DFT (r2SCAN) run on RhPd (P3m1) finished: a = 2.724 angstrom, unit cell dimension c = 8.922 angstrom, density = 12.12 g/cm³, mean nearest-neighbour (NN) spacing = 2.678 angstrom
DFT (r2SCAN) run on KCuTe (P-6m2) finished: a = 4.432 angstrom, unit cell dimension c = 5.082 angstrom, density = 4.423 g/cm³, mean nearest-neighbour (NN) spacing = 2.908 angstrom
DFT (r2SCAN) run on titanium niobium carbide Ti5NbC3 (P31m, #157) finished: a = 5.308 angstrom, unit cell dimension c = 4.921 angstrom, density = 5.093 g/cm³, mean nearest-neighbour (NN) spacing = 2.121 angstrom
hybrid DFT (HSE06) run on Zr2N2Se (P6_3/mmc, #194), at p = 4 GPa finished: a = 3.612 angstrom, unit cell dimension c = 13.08 angstrom, density = 6.503 g/cm³, mean nearest-neighbour (NN) spacing = 2.278 angstrom, minimum distance from Se to its nearest neighbors = 2.875 angstrom, longest Se bond length in the first coordination shell = 3.182 angstrom; vs measured: Zr2N2Se (P63/mmc) at ambient pressure: a = 3.64, c = 13.164 Å
DFT (r2SCAN) run on SnGe7Si4 (P1, #1) finished: a = 6.937 angstrom, b-axis lattice constant = 6.937 angstrom, unit cell dimension c = 6.937 angstrom, density = 4.505 g/cm³, mean nearest-neighbour (NN) spacing = 2.413 angstrom
DFT (r2SCAN) run on L12 Pt3Fe (remark: not the ground state) finished: a = 3.889 angstrom, density = 18.09 g/cm³, mean nearest-neighbour (NN) spacing = 2.750 angstrom, minimum distance from Fe to its nearest neighbors = 2.750 angstrom, longest Fe bond length in the first coordination shell = 2.750 angstrom; vs measured: a = 3.88 Å (L1_2), density = 18.41 g/cm³ (isoferroplatinum, calculated from X-ray cell)
DFT (r2SCAN) run on rubidium sodium indium iodide Rb2NaInI4 (P2/m, #10), +1.5% (100) biaxial strain finished: a = 8.538 angstrom, b-axis lattice constant = 5.060 angstrom, unit cell dimension c = 8.843 angstrom, density = 3.770 g/cm³, mean nearest-neighbour (NN) spacing = 3.464 angstrom, minimum distance from Rb to its nearest neighbors = 3.613 angstrom
DFT-PBEsol run on gadolinium bismuth oxide Gd2BiO2 (I4/mmm, #139) finished: a = 3.871 angstrom, unit cell dimension c = 13.49 angstrom, density = 9.127 g/cm³, mean nearest-neighbour (NN) spacing = 2.502 angstrom, minimum distance from Gd to its nearest neighbors = 2.243 angstrom, longest Gd bond length in the first coordination shell = 2.243 angstrom; vs measured: a = 3.918 Å (powder)
hybrid DFT (HSE06) run on strontium iridium hydride Sr2IrH5 (I4mm, #107), +3.6% uniaxial deformation along [001] finished: a = 5.293 angstrom, unit cell dimension c = 8.120 angstrom, density = 5.439 g/cm³, mean nearest-neighbour (NN) spacing = 1.934 angstrom, minimum distance from Ir to its nearest neighbors = 1.680 angstrom, longest Ir bond length in the first coordination shell = 1.756 angstrom; vs measured: unstrained Sr2IrH5 (fluorite-type metal lattice, Fm-3m): density = 5.46 g/cm³
DFT-PBEsol run on Zr-Ag-Zn-In compound ZrAgZnIn (Cmm2, #35) finished: a = 4.374 angstrom, b-axis lattice constant = 4.381 angstrom, unit cell dimension c = 7.628 angstrom, density = 8.617 g/cm³, mean nearest-neighbour (NN) spacing = 2.799 angstrom, mean Zr–neighbor distance (12 nearest neighbors) = 3.028 angstrom
DFT (r2SCAN) run on ordered Cd0.5Hg0.5S0.25Se0.25Te0.5 (Cmm2, #35) finished: a = 8.928 angstrom, b-axis lattice constant = 8.946 angstrom, unit cell dimension c = 6.257 angstrom, density = 6.594 g/cm³, mean nearest-neighbour (NN) spacing = 2.661 angstrom
DFT (r2SCAN) run on SnPb3C2Ge2 (Pmm2), -0.8% biaxial strain in the (001) plane finished: a = 3.862 angstrom, b-axis lattice constant = 4.106 angstrom, unit cell dimension c = 12.12 angstrom, density = 7.857 g/cm³, mean nearest-neighbour (NN) spacing = 2.414 angstrom, minimum distance from Sn to its nearest neighbors = 2.266 angstrom
DFT-PBEsol run on scandium zirconium nitride Sc2ZrN2 (R-3m, #166) finished: a = 3.211 angstrom, unit cell dimension c = 23.71 angstrom, density = 4.920 g/cm³, mean nearest-neighbour (NN) spacing = 2.202 angstrom
DFT (r2SCAN) run on Sc-Fe-Pd compound Sc2FePd (P4/mmm, #123) finished: a = 3.190 angstrom, unit cell dimension c = 6.389 angstrom, density = 6.440 g/cm³, mean nearest-neighbour (NN) spacing = 2.731 angstrom, mean Sc–neighbor distance (13 nearest neighbors) = 2.911 angstrom
DFT (r2SCAN) run on manganese silver gold sulfide MnAg2AuS4 (I-42m, #121) finished: a = 5.659 angstrom, unit cell dimension c = 10.78 angstrom, density = 5.732 g/cm³, mean nearest-neighbour (NN) spacing = 2.310 angstrom, minimum distance from Mn to its nearest neighbors = 2.201 angstrom, longest Mn bond length in the first coordination shell = 2.201 angstrom
DFT (r2SCAN) run on barium yttrium zirconium oxide Ba2YZrO6 (C2/m, #12), -2.4% (001) biaxial strain finished: a = 10.27 angstrom, b-axis lattice constant = 5.924 angstrom, unit cell dimension c = 6.151 angstrom, density = 5.909 g/cm³, mean nearest-neighbour (NN) spacing = 2.226 angstrom, minimum distance from Zr to its nearest neighbors = 2.084 angstrom
DFT (r2SCAN) run on NbLiTeO6 (R3, #146) finished: a = 5.119 angstrom, unit cell dimension c = 13.46 angstrom, density = 5.277 g/cm³, mean nearest-neighbour (NN) spacing = 1.917 angstrom
DFT-PBEsol run on Pr-Fe compound PrFe2 (Fd-3m, #227) (remark: doubtful) finished: a = 7.028 angstrom, density = 9.668 g/cm³, mean nearest-neighbour (NN) spacing = 2.628 angstrom
DFT (r2SCAN) run on MnFe2Ni (R-3m) finished: a = 2.606 angstrom, unit cell dimension c = 24.94 angstrom, density = 7.654 g/cm³, mean nearest-neighbour (NN) spacing = 2.530 angstrom
DFT (r2SCAN) run on Sr2Ag2AsPO8 (Amm2) finished: a = 7.176 angstrom, b-axis lattice constant = 5.983 angstrom, unit cell dimension c = 9.540 angstrom, density = 5.066 g/cm³, mean nearest-neighbour (NN) spacing = 1.843 angstrom, minimum distance from Ag to its nearest neighbors = 2.299 angstrom
DFT (r2SCAN) run on CoAlGe (P4/nmm) finished: a = 3.923 angstrom, unit cell dimension c = 5.482 angstrom, density = 6.241 g/cm³, mean nearest-neighbour (NN) spacing = 2.450 angstrom, minimum distance from Al to its nearest neighbors = 2.467 angstrom, longest Al bond length in the first coordination shell = 2.949 angstrom
DFT (r2SCAN) run on Ga5AsSb4 (I-4m2) finished: a = 4.280 angstrom, unit cell dimension c = 30.12 angstrom, density = 5.481 g/cm³, mean nearest-neighbour (NN) spacing = 2.606 angstrom
DFT (r2SCAN) run on anatase TiO2 finished: a = 3.787 angstrom, unit cell dimension c = 9.589 angstrom, density = 3.858 g/cm³, mean nearest-neighbour (NN) spacing = 1.937 angstrom, mean Ti–neighbor distance (6 nearest neighbors) = 1.954 angstrom; vs measured: a = 3.784, c = 9.515 Å (anatase), density = 3.9 g/cm³ (anatase, specific gravity)
DFT (r2SCAN) run on AlGa2P2Sb (Cm) finished: a = 13.31 angstrom, b-axis lattice constant = 4.018 angstrom, unit cell dimension c = 5.680 angstrom, density = 4.228 g/cm³, mean nearest-neighbour (NN) spacing = 2.408 angstrom, interaxial angle β in the conventional cell = 115.2 deg